Calculations on a neutral V_Te center (next to 3 Mn and 1 Zn) in MnTe2Zn (space group R3m, rhombohedral) (28-atom cell, from the pure elements) with MACE-MPA-0 (machine-learned potential) (remark: not the ground state) yield an E_form of 3.57 eV. Measurements on Al (Fm-3m) find a mean surface energy of 1.14 J/m² (at 23-32% of melting temperature, possibly oxidized surface, void annealing). With optB88-vdW, we obtain for face-centered cubic aluminum(001) surface (8.0 Å film) a surface formation energy of 0.95 J m-2. When GaS (3-layer polytype, R-3m) is measured, the band gap is 2.55 eV (film, room-temperature photoluminescence). With HSE06@PBE, we obtain for a sheet of GaS (space group R-3m) (2 layers) a computed Eg^dir of 2.872 eV. As measured, MgO (Fm-3m) has a mean surface energy of 1 J/m² (298 K). Calculations on zinc-blende magnesium oxide(110) surface (11.2 Å film) with LDA yield a surface formation energy of 1.60 J m-2. Calculations on FeMoSi2(100) surface (space group P2_1, monoclinic) (13.9 Å film) with GGA-PBEsol yield an electronic density of states near the Fermi level (within about 0.2 eV) of 0.826 states/eV per atom, a spin polarization near EF of -1.69 % and a largest on-site spin moment of 1.452 μB. Calculations on TiW2(100) surface (space group Fmmm, orthorhombic) (6.3 Å film) with PET-OMAD-S (machine-learned potential) yield a surface formation energy of 3.35 J m-2. With HSE, we obtain for CdMnTe2(11-20) surface (space group P3m1, trigonal) (4.5 Å film) (remark: not the ground state) a net magnetic moment μ of 1.25 μB per atom. Calculations on a neutral Ge vacancy in GeAlAsSe (space group P4/mmm) (32-atom cell) with LDA yield an electronic density of states near the Fermi level (within about 0.4 eV) of 0.254 states/eV per atom.